Simulation summary

In experiments on Mg2Si (Fm-3m), the zone-centre TO phonon is 278 cm⁻¹ (infrared absorption maximum). According to PBE+D3, Mg2Si in Fm-3m has a Γ-point TO mode frequency of 294 cm-1. Experimentally, YPtSb (F-43m) has a band gap of 0.16 eV (high-temperature resistivity). At the r²SCAN with independent particles and HSE06's gap, where absorption reaches 1 per μm level, half-Heusler yttrium platinum antimonide (based on the r2SCAN crystal structure) shows a calculated optical band gap of 0.85 eV. At the revPBE level, YInO3 in P63cm shows a formation energy per atom of -2.4 eV atom⁻¹. At the revPBE level, CdCsSe₃Sm in #63 shows a formation energy per atom of -1.4 eV atom⁻¹. According to revPBE, lithium metagermanate in #36 (remark: without LO-TO splitting) has a maximum zone-center phonon frequency (no LO-TO splitting) of 753 cm-1. At the r²SCAN0 level, GdAg2 in I4/mmm (remark: in its own antiferromagnetic order) shows a total magnetic moment per atom of 0.0 μB per atom. At the DFT (PBEsol) level, Bi₂I₄O₁₃ in #19 shows a calculated lowest direct bandgap of 2.83 eV. When La3LuSe6 (Pnnm) is measured, the volume is 26.68 Å³/atom (193 K, diffraction). According to optB86b-vdW, La₃LuSe₆ in #58 has a volume of 27 A^3/atom.